With r2SCAN, we obtain for Na$_{3}$Cl$_{2}$Br [I4/mmm] a lattice parameter along the a axis of 4.042 Å, a lattice parameter c of 17.08 Å, a density ρ of 2.615 g/cm3, a mean NN distance of 2.790 Å and a shortest interatomic distance d$_{min}$ of 2.756 Å.

With PBEsol, we obtain for a (11$\bar{2}$0)-oriented MgZnTe$_{2}$ surface [P3m1] (8.8 Å thick film) an ionization energy of 5.62 eV.

With vdW-DF-cx, we obtain for a (001)-oriented Ir$_{2}$Pd$_{3}$ surface [Immm] (20.3 Å thick film) (remark: doubtful: it includes the strain energy of another functional's geometry) a specific surface energy of 2.36 J m-2.

With PBE0@PBE, we obtain for a (100)-oriented SnGeO$_{4}$ surface [P$\bar{4}$2$_{1}$m] (4.6 Å thick film) an electron affinity (EA) of 5.17 eV.

With PBE, we obtain for a P substitutional on S (P$_{S}$) (next to 3 Sn) in MoSn$_{3}$S$_{8}$ [R$\bar{3}$m] (1 out of 16) a lattice parameter along the a axis of 7.492 Å, a lattice parameter c of 17.82 Å, an average distance from the dopant site to its 3 nearest neighbors of 2.644 Å and a relative change in volume per atom of 0.127 %.

With WC, we obtain for a (110)-oriented WMo surface [P4/mmm] (9.0 Å thick film) a workfunction of 4.58 eV.

Experimentally, In2Ge2O7 (C2/m) has a band gap of 4.43 eV. Calculations on thortveitite-type In$_{2}$Ge$_{2}$O$_{7}$ [C2/m] with PBE0@PBE yield a computed E$_{g}$^dir of 4.448 eV.

Calculations on a (100)-oriented Sn$_{6}$Ge$_{3}$PbSi$_{2}$ surface [C2] (13.3 Å thick film) with RPBE (remark: doubtful: it includes the strain energy of another functional's geometry) yield a specific surface energy of 0.66 J m-2.

As measured, NaGeTaO5 (C2/c) has a = 6.834, b = 8.903, c = 7.389 Å (diffraction structure determination, on the paper's own axes). With PBEsol, we obtain for NaGeTaO$_{5}$ [C2/c] a lattice parameter along the a axis of 6.871 Å, a b-axis lattice constant of 8.934 Å and a lattice parameter c of 7.436 Å.

With PBE, we obtain for face-centered cubic Pd a mean density of states in a window of roughly ±0.2 eV centred on E$_{F}$ of 2.107 states/eV per atom and an avg. Fermi velocity v$_{F}$ of 2.929 10⁵ m/s.

Calculations on TaMoC$_{2}$ [P$\bar{6}$m2] with rev-vdW-DF2 yield a mean density of states in a window of roughly ±0.4 eV centred on E$_{F}$ of 0.518 states/eV per atom.

Calculations on a neutral B vacancy (site 2 of 2) in TaAlB4 [Pmmm] (24-atom cell) with PBE yield a mean density of states in a window of roughly ±0.4 eV centred on E$_{F}$ of 0.181 states/eV per atom.

With LDA, we obtain for indium replacing cadmium (3-fold site) in Cd2AsBr [R3m] (1 in 14) a lattice parameter along the a axis of 4.401 Å, a lattice parameter c of 20.97 Å, an average distance from the dopant site to its 3 nearest neighbors of 2.562 Å and a relative change in volume per atom of 0.750 %.

Calculations on CdZnV2O7 [C2] with AM05 (remark: doubtful) yield a harmonic mean of the directional hole effective masses of 2.723 m₀.

With r2SCAN, we obtain for K$_{3}$NbSe$_{4}$ [R3c] a density ρ of 3.349 g/cm3, a mean NN distance of 2.753 Å, a lattice parameter along the a axis of 11.76 Å, a lattice parameter c of 13.06 Å and a mean separation ⟨d⟩ between niobium and its 4 closest neighbors of 2.413 Å.

With HSEsol, we obtain for a (110)-oriented CdPdO$_{2}$ surface [Pmna] (3.5 Å thick film) a computed E$_{g}$^dir of 1.918 eV.